Computed values

Formula & Space group & System & observed & Method & Remark & Result \\
\hline
Ba2OsP2 & I4/mmm & at 4 GPa & - & rSCAN & - & spin polarisation in the vicinity of the Fermi level -37.28 %; maximum site-projected spin moment 0.318 μB \\
cubic VKCs2Br6 & Fm-3m & on the lattice of Cs2KVCl6 & - & AM05 & - & spin polarisation in the vicinity of the Fermi level 100 %; maximum site-projected spin moment 1.982 μB \\
hexagonal AuCeGe & P63mc & -2.4% biaxial strain in the (11-20) plane & unstrained AuCeGe (P63mc): ordered moment 1.05 μB (for Ce, 1.5 K, neutron powder diffraction) & DFT (PBEsol) & - & spin polarisation in the vicinity of the Fermi level 85.82 %; maximum site-projected spin moment 0.792 μB; E_strain 12.71 meV/atom; average of the two in-plane principal stresses (tension taken as positive) -3.820 GPa \\
Rb3OsO4 & I4/mmm & - & - & DFT (r2SCAN) & - & spin polarisation in the vicinity of the Fermi level 100 %; maximum site-projected spin moment 0.669 μB \\
Au5Ni4 & C2/m & spins ferromagnetic & - & DFT (PBEsol) & doubtful & spin polarisation in the vicinity of the Fermi level -29.76 % \\
cubic HgEu & Pm-3m & started as Pnma & - & mBEEF & - & spin polarisation in the vicinity of the Fermi level 68.47 %; maximum site-projected spin moment 6.732 μB \\
rhombohedral VHf3Se8 & R-3m & - & - & DFT (LDA) & - & spin polarisation in the vicinity of the Fermi level 55.82 % \\
trigonal VZr3S3Se5 & P3m1 & - & - & r²SCAN+D3(BJ) & - & spin polarisation in the vicinity of the Fermi level 19.60 %; maximum site-projected spin moment 1.417 μB \\
tetragonal InCu2O4 & I41/a & - & - & DFT (PBEsol) & - & spin polarisation in the vicinity of the Fermi level 7.00 %; maximum site-projected spin moment 0.066 μB \\
hexagonal Fe6MnGe & P-6m2 & +1.2% uniaxial strain along [11-20] & - & DFT (PBEsol) & doubtful & spin polarisation in the vicinity of the Fermi level 6.39 %; maximum site-projected spin moment 2.446 μB; E_strain 1.201 meV/atom; axial stress under uniaxial loading (tensile positive) 2.854 GPa \\
TiFe6Ge4Si2 & P6/mmm & - & - & hybrid DFT (HSE06) & - & spin polarisation in the vicinity of the Fermi level 5.12 % \\
rhombohedral AlCu4Ni2 & R3m & - & - & DFT (r2SCAN) & doubtful & spin polarisation in the vicinity of the Fermi level -38.35 % \\